First-principles data

Compound & Space group & Case & Method & Computed Eg [eV] & experiment \\
\hline
alpha-tricadmium diphosphide & - & on the r2SCAN structure & r²SCAN0 & 1.52 & band gap 0.55 eV (tetragonal, low (cryogenic) temperature) \\
LiH (lithium hydride) & Fm-3m & - & HSE06+D3 & 3.88 & - \\
orthorhombic perovskite strontium zirconium oxide & Pnma & - & MS2 & 4.05 & - \\
rock-salt NaF & Fm-3m & on the r2SCAN structure & G₀W₀@PBE & 11.37 & band gap 11.5 eV (approximate) \\
LuFe2O4 & R-3m & - & PBE0 & 2.10 & band gap 0.5 eV (optical spectroscopy) \\
CrCl3 (chromic chloride) & C2/m & - & rev-vdW-DF2 & 1.54 & optical gap 3.1 eV (monoclinic layered, optical transmission) \\
rocksalt strontium monosulfide & - & on the r2SCAN+rVV10 structure & G₀W₀@HSE06 & 4.56 & band gap 4.1 eV (298 K) \\
PbB4O7 (lead tetraborate) & Pmn2_1 & - & optB86b-vdW & 4.26 & - \\
CaAlSiN3 (calcium aluminum silicon nitride) & Cc & on the r2SCAN structure & G₀W₀@HSE06 & 5.91 & CaAlSiN3 (orthorhombic, Cmc21): band gap 4.91 eV \\
TlCl (thallous chloride) & Pm-3m & on the r2SCAN+rVV10 structure & G₀W₀@HSE06 & 3.77 & band gap 3.2 eV (single crystal, luminescence excitation spectra) \\
corundum-type Mg4Ta2O9 & P-3c1 & on the r2SCAN structure & HISS & 6.85 & - \\
Cs2HgCl4 (caesium tetrachloromercurate) & Pnma & - & B3LYP & 4.57 & - \\